Mn2O2(SeO4) (C2)
functional: r²SCAN, quasi-harmonic to first order
mean linear thermal expansion coefficient at 300 K from r2SCAN: 9.8 10⁻⁶/K
average linear thermal expansion coefficient from 300 to 1000 K calculated with r2SCAN: 11.0 10⁻⁶/K
average Grüneisen parameter at 300 K (r2SCAN): 0.59
(∂P/∂T)_V at 300 K (r2SCAN): 1.54 MPa/K

ZnPtScLu (P4/nmm)
functional: r²SCAN, quasi-harmonic to first order
mean linear thermal expansion coefficient at 300 K from r2SCAN: 13.1 10⁻⁶/K
average linear thermal expansion coefficient from 300 to 1000 K calculated with r2SCAN: 13.5 10⁻⁶/K
average Grüneisen parameter at 300 K (r2SCAN): 2.01

elpasolite Cs2NaScF6 (Fm-3m)
functional: r²SCAN, quasi-harmonic to first order
mean linear thermal expansion coefficient at 300 K from r2SCAN: 30.1 10⁻⁶/K
average Grüneisen parameter at 300 K (r2SCAN): 1.63

ferruccite (NaBF4) (Cmcm)
functional: r²SCAN, quasi-harmonic to first order
mean linear thermal expansion coefficient at 300 K from r2SCAN: 48.9 10⁻⁶/K
average Grüneisen parameter at 300 K (r2SCAN): 1.54
lab value: linear thermal expansion coefficient 84.3 10⁻⁶/K (293 to 513 K, synchrotron powder XRD)

beta-Mg3As2
functional: r²SCAN, quasi-harmonic to first order
mean linear thermal expansion coefficient at 300 K from r2SCAN: 17.8 10⁻⁶/K
average Grüneisen parameter at 300 K (r2SCAN): 1.68
coefficient of thermal expansion αa in the a direction at 300 K calculated with r2SCAN: 15.3 10⁻⁶/K
αb (300 K, r2SCAN): 15.3 10⁻⁶/K
axial thermal expansivity (1/c)(dc/dT) at 300 K from the r2SCAN meta-GGA: 22.7 10⁻⁶/K

delta′-NbN
functional: r²SCAN, quasi-harmonic to first order
mean linear thermal expansion coefficient at 300 K from r2SCAN: 4.9 10⁻⁶/K
average linear thermal expansion coefficient from 300 to 1000 K calculated with r2SCAN: 6.1 10⁻⁶/K
average Grüneisen parameter at 300 K (r2SCAN): 1.66
(∂P/∂T)_V at 300 K (r2SCAN): 4.78 MPa/K
lab value: NbN (phase not stated): linear thermal expansion coefficient 10.1 10⁻⁶/K (293 to 543 K)

Li2NbO2F (P63/mmc)
functional: r²SCAN, quasi-harmonic to first order
mean linear thermal expansion coefficient at 300 K from r2SCAN: 16.1 10⁻⁶/K
average Grüneisen parameter at 300 K (r2SCAN): 1.70
coefficient of thermal expansion αa in the a direction at 300 K calculated with r2SCAN: 11.5 10⁻⁶/K
αb (300 K, r2SCAN): 11.5 10⁻⁶/K
axial thermal expansivity (1/c)(dc/dT) at 300 K from the r2SCAN meta-GGA: 25.4 10⁻⁶/K

MoTaLiO6 (P-421m)
functional: r²SCAN, quasi-harmonic to first order
mean linear thermal expansion coefficient at 300 K from r2SCAN: 6.9 10⁻⁶/K
average linear thermal expansion coefficient from 300 to 1000 K calculated with r2SCAN: 8.6 10⁻⁶/K
average Grüneisen parameter at 300 K (r2SCAN): 0.84
(∂P/∂T)_V at 300 K (r2SCAN): 2.25 MPa/K

BaSiF6 (R-3m)
functional: r²SCAN, quasi-harmonic to first order
mean linear thermal expansion coefficient at 300 K from r2SCAN: 18.9 10⁻⁶/K
average Grüneisen parameter at 300 K (r2SCAN): 1.38
(∂P/∂T)_V at 300 K (r2SCAN): 3.37 MPa/K

LiF (Fm-3m)
functional: r²SCAN, quasi-harmonic to first order
mean linear thermal expansion coefficient at 300 K from r2SCAN: 34.0 10⁻⁶/K
average Grüneisen parameter at 300 K (r2SCAN): 1.74
(∂P/∂T)_V at 300 K (r2SCAN): 7.21 MPa/K
lab value: linear thermal expansion coefficient 37 10⁻⁶/K (273 to 373 K), Grüneisen parameter 1.6 (low-temperature limit)

hexagonal La2O3 (P-3m1)
functional: r²SCAN, quasi-harmonic to first order
mean linear thermal expansion coefficient at 300 K from r2SCAN: 13.2 10⁻⁶/K
average linear thermal expansion coefficient from 300 to 1000 K calculated with r2SCAN: 14.1 10⁻⁶/K
average Grüneisen parameter at 300 K (r2SCAN): 2.08
lab value: linear thermal expansion coefficient 11.9 10⁻⁶/K (298 to 1053 K)

NiTaB2 (Pnma)
functional: r²SCAN, quasi-harmonic to first order
mean linear thermal expansion coefficient at 300 K from r2SCAN: 6.3 10⁻⁶/K
average linear thermal expansion coefficient from 300 to 1000 K calculated with r2SCAN: 7.7 10⁻⁶/K
average Grüneisen parameter at 300 K (r2SCAN): 1.74
(∂P/∂T)_V at 300 K (r2SCAN): 5.56 MPa/K